Computed values

Within DFT (PBE), HfZrSiGe (No. 25) is found to have an E_form of -0.52 eV/atom.
Within PET-OMat-S (machine-learned potential), Ta₂RuN₃ (No. 174) (remark: without LO-TO splitting) is found to have a maximum zone-center phonon frequency (no LO-TO splitting) of 717 cm^-1.
BaSrTi₂O₆ (No. 6) (+2.25% uniaxial strain along [010]) was studied in PET-OMAD-S (machine-learned potential), where its cell volume per atom equals 12.4 Å^3/atom.
Al₂SeS (No. 187) was studied in DFT-LDA, where its cell volume per atom equals 22.4 Å^3/atom.
Within r2SCAN meta-GGA, PbGe (No. 186) (at 4.5 GPa) is found to have a relative enthalpy ΔH (vs. NiAs-type) of 61.16 meV per atom.
Ti₂NbVO₈ (No. 47) was studied in SevenNet-0 (machine-learned potential) (remark: without LO-TO splitting), where its maximum zone-center phonon frequency (no LO-TO splitting) equals 693 cm^-1.
Within DFT-LDA, HfMoO₅ (No. 6) is found to have a theoretical minimum vertical band gap of 0.932 eV.
Sn₃C₂Ge (No. 6) was studied in PET-OMat-S (machine-learned potential), where its bulk modulus B0 equals 77 GPa.
ZrSi₅N₈ (No. 82) (on the lattice of GeSi5N8) was studied in PBE0@PBE, where its theoretical energy band gap equals 5.60 eV.
Within DFT (PBEsol), WNi₂Al (No. 225) (remark: without LO-TO splitting) is found to have a maximum zone-center phonon frequency (no LO-TO splitting) of 310 cm^-1.
Within PBEsol+D3(BJ), ZnGeN₂ (No. 187) is found to have a cell volume per atom of 12.3 Å^3/atom. Experimentally, ZnGeN2 (Pna21) has a volume of 11.40 Å³/atom (diffraction).
Within Tersoff (force field), Si₅Ge₃ (No. 215) (-0.75% uniaxial strain along [110]) is found to have a cell volume per atom of 20.9 Å^3/atom.
Hf3N4 (Fd-3m) was studied in DFT (PBEsol), where its lowest zone-center optical phonon frequency (negative if imaginary) equals 63.30 cm^-1.
calcite-type VBO3 (R-3c) was studied in DFT (PBEsol), where its electronic DOS in a window of about ±0.2 eV centered on the Fermi energy equals 0.413 states/eV per atom, its electron spin polarization in an energy window around EF equals 100 % and its largest local spin magnetic moment μ_spin equals 1.558 μB.
TaWMo₂Se₈ (No. 25) was studied in GFN1-xTB (tight binding), where its lowest zone-center optical phonon frequency (negative if imaginary) equals 17.70 cm^-1.
Within PET-OMat-S (machine-learned potential), HfMo₂CN₂ (No. 156) is found to have a cell volume per atom of 10.8 Å^3/atom.
Within GLLB-SC, Zn₃S₂Se (No. 156) (+2.4% biaxial strain in the (11-20) plane, other dimensions held) is found to have a hole eff. mass (directional harmonic avg.) of 0.389 m_0.
In₂Te₅ (No. 87) was studied in DFT (PBEsol) (remark: doubtful), where its static k value equals 24.7.
In₅GaN₆ (No. 156) was studied in DFT-LDA, where its theoretical energy band gap equals 0.00 eV.
CsCdF₂I (No. 47) (-0.5% biaxial strain in the (001) plane) was studied in DFT (PBE), where its electron band mass equals 0.37 m_0.
Li₄RuIrO₆ (No. 5) (+1.6% biaxial strain in the (010) plane) was studied in DFT (PBE), where its net spin moment equals 0.25 μB per atom.
InP (No. 194) was studied in PBE+D3(BJ), where its cell volume per atom equals 20.9 Å^3/atom. Measurements on InP (F-43m) find a volume of 25.03 Å³/atom (diffraction).
BP (No. 216) (on the lattice of BAs) was studied in GW (G0W0@PBE), where its theoretical energy band gap equals 2.17 eV. In experiments on unstrained BP (adamantine, F-43m), the band gap is 2.0 eV (300 K).
SnGe₃O₈ (No. 65) (-4.5% uniaxial strain along [001], other dimensions held) was studied in r2SCAN+D3(BJ), where its hole eff. mass (directional harmonic avg.) equals 1.331 m_0, its strain energy equals 40.22 meV per atom and its uniaxial stress (+ tensile, − compressive) equals -29.49 GPa.